DFT results

Calculations on rock-salt NiO with PBEsol, Reuss's bound at 300 K, on the crystal relaxed again in that yield a bulk modulus of 211 GPa. When NiO (Fm-3m) is measured, the bulk modulus is 185 GPa (from the lattice parameter under pressure).

Calculations on copper metaborate CuB2O4 with BLYP yield a spin moment of Cu of 0.63 μB.

Calculations on alpha-MoO3 (Pnma) with vdW-DF3-opt2 yield a volume of 13 Å³/atom. When it is measured, the volume is 12.68 Å³/atom (293 K, diffraction).

Calculations on Be3Al2Si6O18 beryl with PET-OMat, Reuss's bound at 300 K, on a structure that the potential relaxed and DFT didn't yield a bulk modulus of 166 GPa. When it is measured, the bulk modulus is 181 GPa (beryl, 298 K, adiabatic, isotropic average).